Computed values

Ta$_{3}$CN$_{2}$ (space group Amm2, no. 38) by LDA -> DOS within ~0.4 eV of E$_{F}$ 0.226 states/eV per atom
beta-Sn (space group I4$_{1}$/amd, no. 141), (100) facet, 11.9 Å thin film by LDA (remark: doubtful: it includes the strain energy of another functional's geometry) -> E$_{surf}$ 0.59 J/m^2 [experimental value: Sn (I41/amd): mean surface energy 0.673 J/m² (at melting point, in vacuum, zero creep)]
Si$_{2}$CGe (space group P3m1, no. 156), (11$\bar{2}$0) facet, 6.9 Å thin film by PW91 -> electron affinity (EA) 4.34 eV
As4P3I3 (space group Cm) by PET-OMat-S+D3(BJ) (machine-learned potential) -> heat of formation -0.06 eV/atom
Li$_{2}$Ga$_{2}$SiGe (space group P$\bar{4}$m2, no. 115), neutral antisite Ge on the Ga sublattice, 24-atom host supercell by LDA -> DOS within ~0.4 eV of E$_{F}$ 0.185 states/eV per atom
ZrSi$_{2}$O$_{6}$ (space group C222, no. 21) by PBE -> cell length a 5.232 Å, length of lattice vector b 9.968 Å, lattice constant c 6.050 Å, crystal density 2.561 g/cm3, mean distance to the closest neighbouring atom 1.674 Å, mean bond length at the Si site for 4-fold coordination 1.639 Å
TiSn2S6 (space group C2/m), sheet, 2 layers by LDA -> ionisation energy 6.52 eV
MgEu (space group Pm$\bar{3}$m, no. 221), (110) facet, 11.3 Å thin film by PW91 (remark: doubtful: it includes the strain energy of another functional's geometry) -> E$_{surf}$ 0.60 J/m^2
HfTi$_{2}$N$_{3}$ (space group P$\bar{3}$m1, no. 164) by MACE-MPA-0 (machine-learned potential) -> cell volume per atom 10.3 Å³ per atom
YNbO$_{4}$ (space group P2/c, no. 13) by vdW-DF-cx (remark: doubtful: it includes the strain energy of another functional's geometry) -> heat of formation -3.37 eV/atom
SnSi3Ge2C2 (space group Cm) by r2SCAN -> cell volume per atom 16.6 Å³ per atom
CuSbS$_{2}$ (space group Pnma, no. 62) by PBEsol -> cell length a 6.010 Å, length of lattice vector b 3.765 Å, lattice constant c 14.14 Å, crystal density 5.178 g/cm3, mean distance to the closest neighbouring atom 2.321 Å, minimum interatomic distance 2.258 Å [experimental value: a = 6.018, b = 3.796, c = 14.495 Å (diffraction, on the paper's own axes), density 4.95 g/cm³ (chalcostibite)]